First-principles data

compound, space group, system, functional, remark, result, measured
tetragonal Ca1 Mn4 Rb1 Sb4, "P4/mmm, No. 123", -, PBE, -, unit-cell edge length a 4.226 Å; lattice constant c 14.67 Å, -
LiAl5S8, F-43m, -, PBE, -, static relative permittivity 11.2, -
tetragonal Ge1 In2 La1 Si1, "I4mm, No. 107", -, PBEsol, -, cell volume per atom 23.4 Å^3/atom, -
InHF2, P4/mmm, -, PBEsol, -, density ρ 3.905 g/cc; mean nearest-neighbour (NN) spacing 1.974 Å; unit-cell edge length a 4.218 Å; lattice constant c 3.677 Å; mean bond length between the In site and its 6 nearest neighbours 2.019 Å, -
tetragonal Ge9 Si1, "I4̄m2, No. 119", +3.6% shear strain between [001] and [100], r²SCAN, -, calculated minimum direct band gap 0.468 eV, -
Rb2Na2OBr2, I4/mmm, -, LDA, -, calculated VBM–CBM gap 0.83 eV, -
TiHf2NbO8, P2, -, PBE, -, maximum site-projected spin moment 0.353 μ_B, -
cubic SrSnO₃, -, -, r²SCAN, doubtful, orientationally averaged effective hole mass (harmonic average) 1.029 m_0, -
orthorhombic Gd2 Ge3 Zr3, "Amm2, No. 38", -, PBE+U, -, cell volume per atom 22.1 Å^3/atom, -
rhombohedral N4 Nb2 Ti1 Zr1, "R3m, No. 160", -1% biaxial strain in the (0001) plane, PBEsol, -, cell volume per atom 10.4 Å^3/atom, -
orthorhombic Ba2 Nb1 O6 Sc1, "Pmm2, No. 25", -, HSE06, -, calculated minimum direct band gap 2.660 eV, -
monoclinic Al1 In1 N4 Sc2, "C2/m, No. 12", +3% shear strain between [100] and [010], vdW-DF-cx, -, calculated minimum direct band gap 1.821 eV, -
CoNi2Cu, Cmmm, -, LDA, -, unit-cell edge length a 4.897 Å; b 6.888 Å; lattice constant c 2.430 Å; density ρ 9.721 g/cc; mean nearest-neighbour (NN) spacing 2.430 Å, -
filled skutterudite LaFe₄Sb₁₂, -, -, optB86b-vdW, -, net magnetic moment μ 0.06 μ_B/atom, -
wurtzite MgO, -, -, SevenNet-l3i5 (machine-learned potential), -, softest optical mode frequency at q = 0 (negative if unstable) 184.1 cm-1, -
AlB2-type HfB₂, "P6/mmm, No. 191", +1.6% uniaxial strain along [0001], r²SCAN, -, density of states within about 0.2 eV of the Fermi energy 0.096 states/eV per atom; strain energy 3.226 meV atom⁻¹; axial stress under uniaxial loading (tensile positive) 6.612 GPa, -
tetragonal Cd1 Mg1 O4 Pb2, "P4mm, No. 99", -, LDA, -, calculated VBM–CBM gap 1.13 eV, -
Hf5CuSn3, P63/mcm, -, PBE, doubtful: it includes the strain energy of another functional's geometry, E_f -0.37 eV/atom, -
rhombohedral Cd2 Cl1 I3, "R3̄m, No. 166", -0.8% biaxial strain in the (0001) plane, PBE+D3(BJ), -, softest optical mode frequency at q = 0 (negative if unstable) 37.38 cm-1; direction-averaged optical dielectric constant 4.787; orientationally averaged refractive index in the long-wavelength limit 2.188, -
orthorhombic Ba1 La1 Ni1 O4, "Cmcm, No. 63", -, PBE+U, -, unit-cell edge length a 5.544 Å; b 12.81 Å; lattice constant c 5.592 Å, -
orthorhombic Al1 B1 Ga1 N3, "Amm2, No. 38", -, LDA, -, calculated minimum direct band gap 2.200 eV, -
hexagonal Al1 B1 Bi1 Pd6, "P6̄, No. 174", -2.4% uniaxial strain along [0001], PET-OMat-S (machine-learned potential), -, cell volume per atom 15.3 Å^3/atom, -
tetragonal Cl1 Cs1 I1 K1, "P4/mmm, No. 123", -, PBE, -, calculated VBM–CBM gap 4.03 eV, -
rock-salt RbBr, Fm-3m, -, PBE, -, static relative permittivity 5.7, static permittivity 4.9